Calculated properties

formula  space group  theory  result  experiment
NiCuO₂  P2₁/m  r²SCAN  largest atomic moment 1.56 μB; magnetisation 0.00 T  -
Ba2LaRuO6  R-3  HSE  volume 16 Å³/atom  Ba2LaRuO6 (P-1): volume 15.59 Å³/atom (diffraction)
V₃CaSb₄  Fmmm  r2SCAN+rVV10  largest atomic moment 1.67 μB; magnetisation 0.11 T; size of the spin polarisation at Fermi level 5 %; lead of parallel spins over the best other order -77 meV per magnetic atom  -
Al₂La₂Sr₃O₉  I4/mmm  r²SCAN  formation energy -3.4 eV/atom  -
Ca₂BaBr₆  P2₁/c  r2SCAN+rVV10  calculated band gap 4.8 eV  -
BiPt₃  Pm3̄m  GGA-PBE  formation energy 0.0 eV/atom  -
Al₃Cd₃Nb₃Zr₅  Pmm2  r²SCAN  magnetic moment 0.0 μB/atom  -
Ga₆TiMg  Fm3̄m  r²SCAN  density 6.24 g/cm³; energy above competing phases 133 meV/atom; cohesive energy 3.05 eV/atom; states at Fermi level 0.53 per eV per atom  -
AuTbGe  P6₃mc  GGA-PBE  volume 21 Å³/atom  -
ZrNa₂F₆  P3̄1m  an optimally tuned hybrid (PBE-based)  tuned share of exact exchange at short range 44.9 %; spread of the Wannier function that it's tuned on 0.60 Å²  -
Sn₂InBr₅  I4/mcm  HSEsol  calculated band gap 2.8 eV  -
La₃CN  C2/m  HSE  calculated band gap 0.0 eV  -